La2S3 (lanthanum sulfide) (space group Pnma) / r²SCANh / formation energy per atom -2.6 eV atom⁻¹; vs observed: formation enthalpy = -1184 kJ/mol, or -2.454 eV per atom
paraelectric SbSI (space group Pnma) / BLYP (remark: it relaxed far from the starting structure) / a-axis length 12.086 Å / b 4.291 Å / lattice parameter c 13.047 Å; vs observed: a = 8.52, b = 4.1, c = 10.13 Å (diffraction, on the paper's own axes)